{"formula": "Li2PbGeS4", "sg": "I-42m", "measured": "density = 4.244 g/cm³ (tetragonal, 173 K, calculated from X-ray cell), a = 6.522, c = 7.76 Å", "xc": "HSE06", "density [g/cm³]": 4.200, "mean distance to the nearest neighbour [Å]": 2.380, "lattice constant a [Å]": 6.509, "lattice constant c [Å]": 7.876, "mean distance from S to its 3 nearest neighbours [Å]": 2.374}
{"formula": "Fr3At2IBr3Cl3", "sg": "Cm", "xc": "HSE06", "computed smallest direct gap [eV]": 2.964}
{"formula": "silver", "sg": "Fm-3m", "case": "(111) biaxial strain, ε_∥ = +3%, ε_⊥ = 0", "measured": "unstrained Ag (Fm-3m): plasma energy = 9.02 eV (Drude fit to optical data), plasma energy = 9.17 eV (Drude fit to measured dielectric function), plasma energy = 9.01 eV (Drude fit by eye to infrared optical constants)", "xc": "PBEsol", "density of states within about 0.2 eV of the Fermi level [states/eV per atom]": 0.274, "mean Fermi velocity [10⁵ m/s]": 13.91, "Drude plasma energy (mean over directions) [eV]": 8.973, "Drude plasma energy (in the basal plane) [eV]": 8.938, "Drude plasma energy (along c) [eV]": 9.042, "resistivity times mean free path, ρλ (mean over directions) [10⁻¹⁶ Ω m²]": 8.649}
{"formula": "Al2Rh", "sg": "Pmmm", "xc": "PBEsol", "density of states within about 0.2 eV of the Fermi level [states/eV per atom]": 0.293, "Drude plasma energy (mean over directions) [eV]": 4.987, "resistivity times mean free path, ρλ (mean over directions) [10⁻¹⁶ Ω m²]": 13.81}
{"formula": "Sr2HgP2", "sg": "I4/mmm", "xc": "LAK", "volume [Å³ per atom]": 32}
{"formula": "silver aluminum selenide", "sg": "P-4m2", "case": "(001) in-plane biaxial strain of +0.75%", "xc": "PBEsol+D3(BJ)", "energy relative to the unstrained cell [meV/atom]": 0.446, "mean in-plane stress, positive in tension [GPa]": 0.422}
{"formula": "Cd3Hg2SSe4", "sg": "R3m", "xc": "HSE06", "mean electron effective mass [electron masses]": 0.06}
{"formula": "ordered Sn0.5Ge0.25Si0.25", "sg": "P-4m2", "xc": "LDA", "shear modulus (Hill average) [GPa]": 34.22, "Young's modulus (Hill average) [GPa]": 85.99, "elastic constant C11 [GPa]": 109.0, "elastic constant C12 [GPa]": 25.01, "elastic constant C13 [GPa]": 42.90, "elastic constant C33 [GPa]": 90.21}
{"formula": "SrAuZn2Ga", "sg": "Imm2", "xc": "OFR2", "volume [Å³ per atom]": 20}
{"formula": "Ba2AuO2F", "sg": "R-3m", "xc": "PBEsol", "lowest optical phonon at the zone centre (negative if imaginary) [cm⁻¹]": 44.86, "mean electronic relative permittivity": 3.765, "long-wavelength refractive index (mean over directions)": 1.940, "birefringence (extraordinary less ordinary index)": -0.055}
{"formula": "Rb2K2BeAsP", "sg": "R3m", "case": "under uniaxial strain of -1% in the [11-20] direction", "xc": "WC", "computed smallest direct gap [eV]": 0.914}
{"formula": "ZrTa2AlC2", "sg": "P63mc", "xc": "r2SCAN", "computed band gap [eV]": 0.0}
{"formula": "In2Ga2As3Sb", "sg": "P3m1", "case": "(0001) in-plane biaxial strain of -0.5%", "xc": "PET-OMat-S (machine-learned potential)", "volume [Å³ per atom]": 28}
{"formula": "CdGa3", "sg": "P4/mmm", "case": "at the lattice parameters of MgGa3", "xc": "rSCAN", "computed band gap [eV]": 0.0}
{"formula": "MoCl6", "sg": "P-31m", "case": "under 2 GPa", "xc": "r2SCAN+D3(BJ)", "remark": "without LO-TO splitting", "highest zone-center phonon frequency [cm⁻¹]": 400}
{"formula": "TaIr5", "sg": "Cmmm", "case": "(001) biaxial strain, ε_∥ = +1.5%, ε_⊥ = 0", "xc": "mBEEF", "density of states within about 0.2 eV of the Fermi level [states/eV per atom]": 0.594, "energy relative to the unstrained cell [meV/atom]": 16.48, "mean in-plane stress, positive in tension [GPa]": 12.16}
{"formula": "Rb2ZnCdOSe2", "sg": "Cm", "xc": "r2SCAN", "hole mass (harmonic mean over directions) [m_e]": 0.669, "highest zone-centre vibration of the computed cell [cm⁻¹]": 620.4, "energy of mixing from Rb2Cd2OSe2 and Rb2Zn2OSe2 in the C2/m structure [meV/atom]": 8.337}
{"formula": "AlB2P3", "sg": "P3m1", "case": "at 10 GPa", "xc": "PBEsol", "computed band gap [eV]": 0.0}
{"formula": "K3InI4", "sg": "I4/mmm", "case": "under uniaxial strain of +3% in the [100] direction", "xc": "r2SCAN", "remark": "without LO-TO splitting", "highest zone-center phonon frequency [cm⁻¹]": 112}
{"formula": "InAuSb2", "sg": "P3m1", "xc": "PBEsol", "density [g/cm³]": 7.422, "mean distance to the nearest neighbour [Å]": 2.694, "lattice constant a [Å]": 4.296, "lattice constant c [Å]": 7.774, "mean distance from the Au site to its 4 nearest neighbours [Å]": 2.667}
{"formula": "Sc2ZnSnO6", "sg": "R3", "xc": "evGW0@r2SCAN", "computed smallest direct gap [eV]": 5.396}
{"formula": "K2MgH3F", "sg": "Immm", "case": "under 6 GPa", "xc": "PBEsol", "volume [Å³ per atom]": 13}
{"formula": "BaRh3B2", "sg": "P6/mmm", "xc": "PET-MAD-S 1.6 (machine-learned potential)", "bulk modulus [GPa]": 175}
{"formula": "ordered Ge0.4Si0.6", "sg": "R-3m", "xc": "r2SCAN", "density [g/cm³]": 3.615, "mean distance to the nearest neighbour [Å]": 2.378, "lattice constant a [Å]": 3.908, "lattice constant c [Å]": 47.83, "mean distance from the Ge site to its 4 nearest neighbours [Å]": 2.404}
{"formula": "Sr3Mg2Cu2As4", "sg": "P-3m1", "xc": "r2SCAN", "volume [Å³ per atom]": 23}
{"formula": "Y2TiNbGe2", "sg": "P-4m2", "xc": "WC", "density of states within about 0.2 eV of the Fermi level [states/eV per atom]": 0.989, "largest spin moment on one atom [μB]": 0.000}
{"formula": "ordered Mo0.5W1.5Ta", "sg": "P2/m", "xc": "MACE-MPA-0 (machine-learned potential)", "bulk modulus [GPa]": 315}
{"formula": "ordered HgS0.75Te0.25", "sg": "Pmn21", "xc": "r2SCAN", "highest zone-centre vibration of the computed cell [cm⁻¹]": 265.4}
{"formula": "WIrTiAl", "sg": "F-43m", "case": "at the lattice parameters of NbIrTiAl", "xc": "PBEsol+DMFT", "largest lasting moment of a d shell in the paramagnet [μB]": 0.550, "largest instantaneous moment of a d shell [μB]": 1.710, "mass enhancement of the quasiparticles": 1.294}
{"formula": "tungsten diboride", "sg": "Pmmn", "xc": "r2SCAN", "formation energy [eV per atom]": -0.4}
{"formula": "SnPbGe4", "sg": "Imm2", "case": "+4.5% shear strain between [010] and [100]", "xc": "HSE06", "remark": "without LO-TO splitting", "highest zone-center phonon frequency [cm⁻¹]": 278}
{"formula": "ordered Ta0.5Nb0.5", "sg": "Fd-3m", "xc": "HSE06", "lowest optical phonon at the zone centre (negative if imaginary) [cm⁻¹]": 148.4}